[LDA] orthorhombic barium cuprate (BaCuO2) in Cmmm: electronic density of states near the Fermi level (within about 0.4 eV) = 0.378 states/eV per atom
[PBEsol] tetragonal AuK2Cs2Cl3 in P4/mmm: longitudinal sound velocity v_l (polycrystalline) = 2.589 km s⁻¹, isotropic aggregate V_S = 1.398 km s⁻¹, θ_D from elastic constants = 138.4 K
[HSE06] cubic ZnTi3 in Pm-3n: incompressibility = 121 GPa
[PBEsol] Rh3CuNi4 in P4/mmm: electronic density of states near the Fermi level (within about 0.2 eV) = 1.637 states/eV per atom, spin polarization near the Fermi level = -4.09 %, arithmetic mean of the Voigt and Reuss shear moduli = 106.2 GPa, VRH Young's modulus = 277.7 GPa, C11 = 390.8 GPa, C12 = 143.5 GPa
[mBEEF] RuPt in P4/mmm, on the lattice of CoPt: electronic density of states near the Fermi level (within about 0.2 eV) = 1.115 states/eV per atom, mean Fermi speed = 5.855 10⁵ m/s
[r²SCAN] monoclinic Al7Pt in C2/m: crystal density = 5.190 g/cm³, average nearest-neighbour interatomic distance = 2.741 Å, cell length a = 9.753 Å, length of lattice vector b = 5.589 Å, cell length c = 4.780 Å, β (conventional cell) = 109.5 deg
[PBEsol] rhombohedral GaInO3 in R32: mean atomic volume = 11 Å3/atom [measured: GaInO3 (P63/mmc): volume 11.42 Å³/atom (diffraction)]
[r²SCAN] alpha-copper indium diselenide, +2.4% biaxial strain parallel to (110): cell length a = 5.818 Å, cell length c = 11.95 Å, crystal density = 5.526 g/cm³, average nearest-neighbour interatomic distance = 2.492 Å, shortest In–neighbor distance in the first coordination shell = 2.634 Å, longest center-to-vertex distance in the In coordination polyhedron = 2.651 Å [measured: unstrained CuInSe2 (chalcopyrite, I-42d): density 5.77 g/cm³; unstrained CuInSe2 (tetragonal, I-42d): a = 5.782, c = 11.62 Å]
[PBEsol+SOC] tetragonal NiCs2O2 in I4/mmm: total magnetic moment per atom = 0.4 μ_B/atom
[SevenNet-0 (machine-learned potential)] Hf4ZnCu in P4/mmm: formation enthalpy = -0.2 eV/atom
[PBEsol] tetragonal Zn2AuY3 in P4/mmm: C33 = 106.7 GPa, C44 = 43.43 GPa, ħω_p (directional average) = 3.431 eV, in-plane Drude plasma frequency = 3.654 eV, c-axis unscreened plasma energy = 2.934 eV, directionally averaged resistivity–mean free path product = 15.28 10⁻¹⁶ Ω m²
[r²SCAN] hexagonal Rh3Sc3Ge2Si in P-62m: formation enthalpy = -1.1 eV/atom